Calculated properties

Pt2Be [I4/mmm] was studied in GGA-PBEsol, where its average volume per atom equals 12.5 Å^3/atom.
Within r2SCAN+rVV10, AcGaF6 [R-3] is found to have an average volume per atom of 12.3 Å^3/atom.
Within r²SCAN, CaMgAg [P-62m] is found to have an average volume per atom of 24.9 Å^3/atom.
When CuS (P63/mmc) is measured, the volume is 17.01 Å³/atom (diffraction). Within GGA-PBEsol, CuS [F-43m] is found to have an average volume per atom of 16.8 Å^3/atom.
AlSiTe3 [P-31m] was studied in r2SCAN+D4, where its average volume per atom equals 29.4 Å^3/atom.
Within r²SCAN, HfTiRe2 [Fm-3m] is found to have an average volume per atom of 16.2 Å^3/atom.
Na2CaTiO4 [I-42m] was studied in r²SCAN, where its average volume per atom equals 15.3 Å^3/atom.
BaAuGe [P213] was studied in r²SCAN, where its average volume per atom equals 27.9 Å^3/atom.
HgMnS2 [P-4m2] was studied in r2SCAN+rVV10, where its average volume per atom equals 23.2 Å^3/atom.
Ba(N3)Br [P21/m] was studied in r²SCAN, where its average volume per atom equals 20.8 Å^3/atom.
TaHg2In3Se2 [P-6m2] was studied in r2SCAN+rVV10, where its average volume per atom equals 24.2 Å^3/atom.
Rh2Th3B2N3 [I4/mmm] was studied in r²SCAN, where its average volume per atom equals 14.4 Å^3/atom.